Within DFT-PBEsol, In$_{6}$PSb$_{5}$ [Pmm2] is found to have a calculated energy band gap of 0.0 eV.
Within r2SCAN+SOC, the (110) facet of SrAu$_{2}$Ge$_{2}$ (strontium gold germanide) [P4/nmm] (film 8.9 angstroms in thickness) is found to have a calculated energy band gap of 0.0 eV.
Within DFT-HSE06, Zr2PtPdAl2 [Amm2] is found to have a calculated energy band gap of 0.0 eV.
Within HISS, a 2D sheet of KSnFI$_{2}$ [P2$_{1}$/m] (2 layers thick) is found to have a calculated energy band gap of 3.7 eV.
Within PBEsol+DMFT, NbW3Co8 [P-4m2] is found to have a calculated energy band gap of 0.0 eV.
Within HISS, a 2D sheet of ordered In$_{0.5}$Ga$_{0.5}$Se [Pmm2] (2 layers thick) is found to have a calculated energy band gap of 2.4 eV.
Ti$_{2}$TaNi$_{2}$Al$_{5}$ intermetallic [P4/mbm] was studied in DFT-HSE06, where its calculated energy band gap equals 0.0 eV.
ScCu$_{4}$P$_{2}$ (scandium copper phosphide) [R$\bar{3}$m] was studied in DFT-HSE06, where its calculated energy band gap equals 0.0 eV.
Within DFT-HSE06, MgY$_{4}$Te$_{5}$ (magnesium yttrium telluride) [I4/m] is found to have a calculated energy band gap of 0.0 eV.
Within DFT-HSE06, a sheet of NiPSe3 [C2/m] (1 layer) (remark: not the ground state) is found to have a calculated energy band gap of 1.7 eV. In the lab, bulk NiPSe3 (C2/m) shows an optical gap of 1.2 eV.
Within DFT-HSE06, the (010) surface of Ba6PtS5 [C2/m] (13.4 Å film) is found to have a calculated energy band gap of 2.7 eV.
A (11-20) film of Zr3C (about 8 Å thick, with Ti for the outermost Zr) was studied in DFT-HSE06, where its calculated energy band gap equals 0.0 eV.
Within DFT-PBEsol, the (11$\bar{2}$0) facet of WB$_{2}$ (tungsten boride) [R$\bar{3}$m] (film 4.5 angstroms in thickness) is found to have a calculated energy band gap of 0.0 eV. Measurements on bulk WB2 (P63/mmc) find a band gap of 0 eV (metallic, no gap).
The (110) facet of Ru$_{2}$CoCuAl$_{2}$ intermetallic [P4/mmm] (film 4.1 angstroms in thickness) was studied in DFT-HSE06, where its calculated energy band gap equals 0.0 eV.
The (110) facet of NbW$_{2}$Mo intermetallic [F$\bar{4}$3m] (film 9.0 angstroms in thickness) was studied in TASK, where its calculated energy band gap equals 0.0 eV.
Bi$_{3}$AsSe$_{2}$(010) surface [C2/c] (film 6.9 angstroms in thickness) was studied in DFT-HSE06, where its calculated energy band gap equals 0.0 eV.